Calculated properties

La₃Ni₉Si₂ (Immm) by r2SCAN meta-GGA => La-5d N(E_F) per eV per La atom 0.49, La-4f N(E_F) per eV per La atom 0.060, Ni-3d N(E_F) per eV per Ni atom 0.57, Si-3p N(E_F) per eV per Si atom 0.44
Y₂Cu₂Al (P4/mbm) by r2SCAN meta-GGA => interband ε_2 at 0.5 eV 69, interband ε_2 at 0.75 eV 38, interband ε_2 at 1 eV 36, interband ε_2 at 1.25 eV 28, interband ε_2 at 1.5 eV 17, interband ε_2 at 2 eV 15
Mg4In2Sn3 (P-1) by r2SCAN meta-GGA => calculated E_gap with SO coupling 0.00 eV
NaCd₂CrF₈ (Cmmm) by r2SCAN+U => EFG tensor eigenvalue V_zz for Na -2.01 ×10²¹ V/m², η_Q(Na) 0.73, magnitude of the Na quadrupole coupling constant 5.06 MHz, highest zero-field quadrupole resonance frequency of the Na nuclei 2.74 MHz, EFG tensor eigenvalue V_zz for Cd -3.64 ×10²¹ V/m², η_Q(Cd) 0.55
C3H6N2O2S (P21/c) by r2SCAN meta-GGA => r²SCAN bandgap excluding SOC 4.28 eV
Ba6IrSe2I3 (C2/m) by HSE06 hybrid DFT => max. abs. magnetic moment per Ir atom (within atomic spheres) 0.15 μ_B
BaAu₂ZnAl (I-4m2) by r2SCAN meta-GGA => absorption cross section per unit volume of a small sphere in water from 400 to 700 nm 20 μm²/μm³, absorption cross section per unit volume of a small sphere in water from 700 to 1350 nm 5.1 μm²/μm³
VFeIr2 (P4/mmm) by r2SCAN meta-GGA => L* (CIELAB colour) 84, a* (CIELAB colour) -2, b* (CIELAB color) 0.00, chroma C* 2
RbBeP (C2/m) by r2SCAN+rVV10 => CBM effective mass 0.84 m_e
Sc₂MnRu₅B₂ (P4/mbm) by r2SCAN meta-GGA => atomic volume 13.0 Å^3/atom
Mn₂Ga₅ (P4/mbm) by r2SCAN meta-GGA => L* (CIELAB colour) 80, a* (CIELAB colour) 0.00, b* (CIELAB color) 7, chroma C* 7
Fr2B2S5 (Cmcm) by r2SCAN with spin–orbit coupling => valence-band spin splitting 0.00 meV, valence-band spin-splitting coefficient α 0.00 eV Å, spin splitting of the conduction band 0.00 meV, spin-splitting coefficient α for conduction electrons 0.00 eV Å
Ba₃CdRe₂O₉ (P-3m1) by r2SCAN meta-GGA => energy separation to the next valence band of the same spin 0.00 eV
Fr₂RbNbTe₄ (I-42m) by r2SCAN with spin–orbit coupling => spin-orbit split-off energy 0.38 eV, valence-band spin splitting 1 meV, valence-band spin-splitting coefficient α 0.06 eV Å, spin splitting of the conduction band 0.00 meV
C17H12F12N12 (I-4) by r2SCAN+rVV10 => average Bader volume of C 7.2 Å3, average Bader volume of H 5.6 Å3, average Bader volume of N 12.8 Å3, average Bader volume of F 15.5 Å3
MgPuN₂ (C2/m) by r2SCAN meta-GGA => electron DOS effective mass 12 m_e, conduction band effective density of states N_c at 300 K 1e+21 per cm³, separation between the lowest conduction band and the next one of the same spin 0.16 eV, hole effective mass m_h* 5.2 m_e, m_dh* 6.9 m_e, effective density of states for holes at T = 300 K 4.6e+20 per cm³
RbBiCl₁₄ (P1) by r2SCAN+rVV10 => hole effective mass along a direction 19° from [11−1] 4.2 m_e, hole effective mass along a direction 21° from [1−1−1] 14 m_e, hole effective mass along a direction 12° from [101] 16 m_e
CsMgScTe3 (Cmcm) by r2SCAN+rVV10 => cesium 5p occupation number per atom 6.0, centre of gravity of the occupied Cs 5p states with respect to the top of the valence band -8.51 eV, scandium 3d occupation number per atom 1.6, centre of gravity of the occupied Sc 3d states with respect to the top of the valence band -1.91 eV, tellurium 5s occupation number per atom 1.8, centre of gravity of the occupied Te 5s states with respect to the top of the valence band -10.38 eV
Sc₂MgPt₂ (Immm) by r2SCAN meta-GGA => EFG tensor eigenvalue V_zz for Sc -1.90 ×10²¹ V/m², η_Q(Sc) 0.45, magnitude of the Sc quadrupole coupling constant 10.1 MHz, highest zero-field quadrupole resonance frequency of the Sc nuclei 2.12 MHz, EFG tensor eigenvalue V_zz for Mg 3.71 ×10²¹ V/m², η_Q(Mg) 0.50
C₄H₁₀CuIN₂ (C2/m) by r2SCAN+rVV10 => ΔE_hull 132 meV/atom, cohesive energy E_c 4.02 eV atom⁻¹, density 2.64 g/cm3, energy of formation including the spin-orbit interaction -0.167 eV atom⁻¹
BaLaAg2Sb2 (P-3m1) by r2SCAN+rVV10 => interband ε_2 at 3 eV 11, interband ε_2 at 5 eV 8.0
BaAu2F8 (I-4) by GW (G0W0 from r2SCAN) => calculated minimum direct band gap 6.78 eV, quasiparticle renormalization factor Z at the VBM 0.79, CBM quasiparticle weight Z 0.81, calculated E_gap with SO coupling 6.57 eV, calculated smallest same-k valence-to-conduction gap with SOC 6.57 eV
Na₂H₂P₂O₆·6H₂O (C2/c) by r2SCAN+rVV10 => effective electron mass in the b direction 0.70 m_e, effective electron mass along a* 0.73 m_e, conduction-band effective mass along c 1.1 m_e
β-silver molybdate by r2SCAN meta-GGA => B/G 7.52, longitudinal elastic wave velocity (v_l) 4.00 km/s, transverse acoustic velocity 1.35 km/s, average sound velocity 1.53 km/s, characteristic Debye temperature Θ 188 K, minimum lattice thermal conductivity 0.63 W/m-K
MgRh₄Ge₆ (I-42m) by r2SCAN meta-GGA => real part of the relative permittivity at 633 nm 13, imaginary permittivity ε″ at 633 nm 16
NaGeAsSe3 (P21/m) by r2SCAN+rVV10 => heat of formation -0.45 eV atom⁻¹
NiRuZnGe (Pmmm) by r2SCAN meta-GGA => real part of the relative permittivity at 633 nm -1.9, imaginary permittivity ε″ at 633 nm 21
Y₂Pt₅Ga (I4mm) by r2SCAN meta-GGA => absorption cross section per unit volume of a small sphere in water from 400 to 700 nm 13 μm²/μm³, absorption cross section per unit volume of a small sphere in water from 700 to 1350 nm 3.7 μm²/μm³
RaCoP₂O₇ (P-1) by HSE06 hybrid DFT => calculated bandgap energy 4.95 eV
ScAsS3 (Pnma) by r2SCAN+rVV10 => B/G 1.46, longitudinal elastic wave velocity (v_l) 4.21 km/s, transverse acoustic velocity 2.52 km/s, average sound velocity 2.79 km/s, characteristic Debye temperature Θ 296 K, minimum lattice thermal conductivity 0.65 W/m-K
YTi₄Ir₅ (P4/mmm) by r2SCAN meta-GGA => interband ε_2 at 0.5 eV 61, interband ε_2 at 0.75 eV 40, interband ε_2 at 1 eV 38, interband ε_2 at 1.25 eV 28, interband ε_2 at 1.5 eV 21, interband ε_2 at 2 eV 21
SmYbSe3 (Cmcm) by r2SCAN+rVV10 => atomic volume 25.7 Å^3/atom [observed: volume = 25.57 Å³/atom (diffraction)]